cadmium sulfide (CdS) (space group P6$_3$mc, #186), cell parameters taken from CdSe | DFT-PBE | Hill-averaged shear modulus G$_H$ 17.98 GPa | Young's modulus E in the Hill approximation 44.18 GPa | C11 52.90 GPa | C12 16.91 GPa | C13 12.24 GPa; vs experiment: unstrained CdS (P63mc): Young's modulus 45 GPa, C11 90.7 GPa, C13 46.2 GPa (single crystal, 298 K); unstrained CdS (hexagonal, P63mc): shear modulus 15 GPa (293 K, polycrystal average from single-crystal data), C12 58.1 GPa (single crystal)
Si$_6$CSn$_5$ (space group Cm, #8) | PET-OMat-S (machine-learned potential) | average volume per atom 22.3 Å³ per atom
Pb$_6$Se$_5$Te (space group P$\bar{6}$m2, #187) | PBE0 | theoretical lowest direct band-gap energy E$_{dir}$ 1.731 eV
PtSi$_2$C$_2$Sn (space group Imm2, #44), uniaxial strain ∥ [100]: +1% | DFT-PBE (remark: doubtful) | mean density of states in a window of roughly ±0.2 eV centred on E$_F$ 0.152 states/eV per atom
lead niobium oxide (PbNbO$_3$) (space group Pm$\bar{3}$m, #221) | DFT (LDA) | heat of formation -2.30 eV per atom
titanium vanadium silicide (TiVSi$_4$) (space group Amm2, #38) | DFT-r2SCAN | mass per unit volume 4.327 g/cm^3 | average nearest-neighbor distance 2.468 Å | cell parameter a 3.554 Å | cell length b 3.461 Å | lattice parameter c 13.18 Å | average nearest-neighbor distance at the 10-coordinate V site 2.595 Å
hafnium titanium oxide (Hf$_2$TiO$_6$) (space group P$\bar{3}$m1, #164) | LDA (VWN) | electron effective mass 1.83 m0
hafnium zirconium carbide (HfZr$_3$C$_4$) (space group Pm$\bar{3}$m, #221) | PW91 | theoretical VBM–CBM gap 0.00 eV
Mg2Zn3O5 (space group I-4m2), +1.5% uniaxial strain along [001], other dimensions held | DFT-PBEsol | theoretical lowest direct band-gap energy E$_{dir}$ 1.288 eV; vs experiment: Zn0.6Mg0.4O (alloy, wurtzite, P63mc): optical gap 4.35 eV (film, 298 K, direct-gap plot, excitonic edge, barrier layer, optical transmittance)
intermetallic LiPtGa$_2$ (space group Fm$\bar{3}$m, #225) | DFT-PBEsol | average nearest-neighbor distance 2.644 Å | cell parameter a 6.105 Å | average nearest-neighbor distance at the 8-coordinate Ga site 2.644 Å; vs experiment: a = 6.055 Å (filled CaF2 type)
SiGe (space group P6$_3$mc, #186), biaxial ε$_∥$ = -3%, (0001) plane | GFN1-xTB (tight binding) | E$_{strained}$ − E$_{unstrained}$ 23.19 meV per atom | average in-plane normal stress (+ tensile, − compressive) -5.579 GPa
rutile tin dioxide (space group P4$_2$/mnm, #136), biaxial ε$_∥$ = +1%, (001) plane | rigid-ion Morse (force field) (remark: without LO-TO splitting) | highest phonon wavenumber at q = 0 (without LO–TO splitting) 834 cm^-1; vs experiment: unstrained SnO2 (rutile, P42/mnm): highest zone-centre phonon 782 cm⁻¹ (single crystal, B2g)
HfSi$_2$N$_4$ (space group I$\bar{4}$2d, #122) | DFT-PBE (remark: doubtful) | heat of formation -1.06 eV per atom
hafnium zirconium nitride (HfZr$_2$N$_3$) (space group P$\bar{6}$m2, #187), biaxial ε$_∥$ = +0.5%, (0001) plane | PET-OMAD-S (machine-learned potential) | E$_{strained}$ − E$_{unstrained}$ 0.940 meV per atom | average in-plane normal stress (+ tensile, − compressive) 2.566 GPa
GeSiO$_4$ (space group C2, #5), ordered C2 structure with 38% unlike-atom pairs | PBEsol+D3(BJ) (remark: doubtful: it includes the strain energy of another functional's geometry) | heat of formation -2.26 eV per atom
RbHSO4 (space group P21/c) | LAK (remark: doubtful: it includes the strain energy of another functional's geometry) | heat of formation -1.73 eV per atom; vs experiment: formation enthalpy -1159 kJ/mol, or -1.716 eV/atom (single crystal, 298 K)
NbWMo6 (space group Pmmm) | MACE-MPA-0 (machine-learned potential) | average volume per atom 16.0 Å³ per atom
Si$_2$GeO$_6$ (space group C222, #21), biaxial ε$_∥$ = -2.4%, (001) plane | PET-OMAD-S (machine-learned potential) | E$_{strained}$ − E$_{unstrained}$ 5.798 meV per atom | average in-plane normal stress (+ tensile, − compressive) -2.634 GPa
lithium tin molybdenum oxide (Li$_2$SnMoO$_6$) (space group R3, #146) | AM05 | electron effective mass 0.87 m0
CuIn (space group P4/mmm) | DFT-r2SCAN | mean density of states in a window of roughly ±0.2 eV centred on E$_F$ 0.325 states/eV per atom | average band velocity magnitude at E$_F$ 11.52 10⁵ m/s
Ge$_2$TiSnO$_6$ (space group P4mm, #99) | MACE-MPA-0 (machine-learned potential) | lowest Γ-point phonon frequency excluding acoustic modes (imaginary reported as negative) -122.5 cm^-1
PbGa2O4 (space group Cc), +1.5% biaxial strain in the (001) plane | PET-OMat-S (machine-learned potential) | average volume per atom 16.2 Å³ per atom; vs experiment: unstrained PbGa2O4 (P1): volume 15.07 Å³/atom (diffraction)
Au7Zn (space group P2/m), -0.75% uniaxial strain along [010] | DFT-PBE | mean density of states in a window of roughly ±0.2 eV centred on E$_F$ 0.290 states/eV per atom
Mn6AuGaC2 (space group P4/mmm) | WC | net magnetization 1.37 Bohr magnetons per atom